Calculated properties

formula & space group & system & method & remark & result & experiment \\
\hline
TiNiCuZn & F$\bar{4}$3m & $\mathrm{Zr_{Ti}}$, 1 in every 8 substituted & PBEsol & - & N(E) within ~0.4 eV of E$_{F}$ 0.702 states/eV per atom & - \\
Ta3Ni & Pm-3n & neutral N interstitial, 32-atom cell & HSE06 & - & N(E) within ~0.4 eV of E$_{F}$ 0.660 states/eV per atom & - \\
Sc$_{12}$In$_{3}$Sn & P4/mmm & $\mathrm{Ga_{In}}$ (site 1 of 2), 1 in every 6 substituted & r2SCAN & doubtful: the average over energy may be far from the value at the Fermi level itself, and can even change the other way & N(E) within ~0.4 eV of E$_{F}$ 1.449 states/eV per atom & - \\
La$_{2}$NiCuGe$_{2}$ & P$\bar{6}$m2 & $\mathrm{Zr_{La}}$, 1 in every 8 substituted & SOGGA & - & N(E) within ~0.4 eV of E$_{F}$ 0.730 states/eV per atom & - \\
Ca$_{2}$ScPt$_{7}$P$_{3}$ & I$\bar{4}$m2 & $\mathrm{Sc_{i}}$[0], cell size N$_{atoms}$ = 26 & PBEsol & - & N(E) within ~0.4 eV of E$_{F}$ 0.344 states/eV per atom & - \\
cubic Laves phase SmRh$_{2}$ & - & $\mathrm{Cu_{Rh}}$, dopant: Cu, 25% & BEEF-vdW & - & N(E) within ~0.4 eV of E$_{F}$ 2.517 states/eV per atom; spin polarization near the Fermi level 79.84 %; total spin moment per cell 10.82 Bohr magnetons; maximum local spin moment 5.479 Bohr magnetons & - \\
Ga$_{3}$AlN$_{3}$As & Cm & $\mathrm{Cd_{Al}}$ (site 1 of 2), 1 in every 4 substituted & PBEsol & doubtful: it relaxed to a cell whose proportions differ from the given one's by over 8% & N(E) within ~0.4 eV of E$_{F}$ 0.052 states/eV per atom & - \\
W$_{2}$Ir$_{3}$Co$_{3}$ & Amm2 & - & HISS & doubtful: the cell isn't fully relaxed & N(E) within ~0.4 eV of E$_{F}$ 0.274 states/eV per atom; spin polarization near the Fermi level 34.52 %; maximum local spin moment 2.131 Bohr magnetons & - \\
1T-VS$_{2}$ & - & $\mathrm{In_{V}}$, 1 in every 9 substituted & OFR2 & - & N(E) within ~0.4 eV of E$_{F}$ 0.516 states/eV per atom; spin polarization near the Fermi level 59.89 %; total spin moment per cell 7.02 Bohr magnetons; maximum local spin moment 1.241 Bohr magnetons & - \\
TiNiSi-type MnCoGe & - & - & PBEsol & - & N(E) within ~0.4 eV of E$_{F}$ 0.637 states/eV per atom; spin polarization near the Fermi level -29.00 %; maximum local spin moment 3.023 Bohr magnetons & ordered moment 3.54 μB (for Mn, 1.2 K, neutron powder diffraction) \\
In$_{2}$AlSb$_{3}$ & Pmmn & - & TM & - & N(E) within ~0.4 eV of E$_{F}$ 0.353 states/eV per atom & - \\
La$_{2}$Rh$_{4}$CuSn$_{3}$ & P$\bar{4}$m2 & $\mathrm{v_{Sn}}$[0] (4-fold site), cell size N$_{atoms}$ = 30 & HSE06 & - & N(E) within ~0.4 eV of E$_{F}$ 0.390 states/eV per atom & - \\
Ca$_{3}$ScAu$_{4}$ & P4/mmm & $\mathrm{Ag_{Au}}$ (14-fold site), 1 in every 16 substituted & r²SCAN+SOC & - & N(E) within ~0.4 eV of E$_{F}$ 0.535 states/eV per atom & - \\
BaPd$_{2}$P & I4$_{1}$/amd & - & r2SCAN & - & N(E) within ~0.4 eV of E$_{F}$ 0.363 states/eV per atom & - \\
TiPd$_{5}$Sb & P4/mmm & - & MS1 & - & N(E) within ~0.4 eV of E$_{F}$ 0.603 states/eV per atom & - \\
YSc$_{2}$Al & P4mm & - & r2SCAN & - & N(E) within ~0.4 eV of E$_{F}$ 1.122 states/eV per atom & - \\